Computed values

r²SCAN run on rhombohedral SrZnO2 (strontium zinc oxide) (space group R-3m), (0001) biaxial strain, ε = -2.4% finished: volume = 18.2 A^3/atom [expt.: unstrained SrZnO2 (Pnma): volume = 13.90 Å³/atom (diffraction)]
optB88-vdW run on orthorhombic ordered In0.75Ga0.25P (space group Amm2) finished: volume = 26.3 A^3/atom
HSE run on tetragonal Au2RhHf (space group P4/mmm) finished: enthalpy of formation = -0.52 eV/atom
r²SCAN+SOC run on W3Mo3Al2C4 (space group P-3m1) finished: volume = 12.4 A^3/atom
DFT-LDA run on Nb2Ni (space group P63/mmc) finished: average DOS within approximately ±0.2 eV of the Fermi level = 1.357 states/eV per atom
r²SCAN run on trigonal BiIn4 (space group P-3m1), +0.8% uniaxial strain parallel to [1-100] finished: mean transverse normal strain = -0.322 %
r²SCAN run on monoclinic ordered GeS0.6Te0.4 (space group C2/m) finished: enthalpy of formation = -0.06 eV/atom
r²SCAN run on orthorhombic ordered Mg0.2Cd0.2Zn0.6Te (space group Imm2) finished: volume = 30.9 A^3/atom
rev-vdW-DF2 run on tetragonal HgAg2GeTe4 (space group I-42m), (100) biaxial strain, ε = +1.5% finished: energy relative to the unstrained structure = 1.388 meV per atom, mean biaxial stress (tension positive) = 0.462 GPa
OFR2 run on rhombohedral CdAuNiSr (space group R3m) finished: enthalpy of formation = -0.28 eV/atom
r²SCAN run on tetragonal TaLaAs (space group P4/nmm) (remark: doubtful) finished: average DOS within approximately ±0.2 eV of the Fermi level = 0.802 states/eV per atom
PET-OMat-S (machine-learned potential) run on 4H-ZnS (space group P63mc), +2.4% biaxial strain in the (0001) plane finished: volume = 20.9 A^3/atom [expt.: unstrained ZnS (4-layer polytype, P63mc): volume = 19.81 Å³/atom (diffraction)]
r²SCAN run on tetragonal Ga2VF4 (space group I4/mmm) finished: volume = 17.3 A^3/atom
SG4 run on hexagonal AlW (space group P-6m2) finished: volume = 15.3 A^3/atom
r²SCAN run on Ba3SnS4 (space group Pmm2), at 2 GPa (remark: doubtful) finished: mean electronic dielectric constant ε∞ = 6.369, long-wavelength refractive index n∞ averaged over polarisation directions = 2.524
BLYP run on Ge3Si3C2 (space group Cm) finished: average DOS within approximately ±0.2 eV of the Fermi level = 0.054 states/eV per atom
HSE run on orthorhombic ordered CuSn0.5Si0.5O3 (space group Pmm2) (remark: not the ground state; without LO-TO splitting) finished: ω_max(Γ) = 1007 cm⁻¹
PET-OMAD-S (machine-learned potential) run on cubic RhLiAg2H6 (space group Fm-3m) finished: K0 = 81 GPa
GGA-PBEsol run on rhombohedral AuCs2Cl (space group R-3m) finished: volume = 42.9 A^3/atom
HSE12s run on monoclinic MnPtSe4 (space group P2/m) (remark: not the ground state) finished: calculated band gap = 0.00 eV
HSE run on cubic CuRu2W (space group Fm-3m) finished: volume = 13.6 A^3/atom
rVV10 run on trigonal TaSnTiS6 (space group P3m1) finished: K0 = 42 GPa
r²SCAN+SOC run on hexagonal CrS (chromium(II) sulfide) (space group P6_3/mmc) (remark: not the ground state) finished: net magnetization = 1.53 Bohr magnetons per atom
HSE06+BSE run on trigonal Sc2La4O9 (space group P3m1) finished: real part of the complex refractive index at 589 nm with excitonic effects = 2.234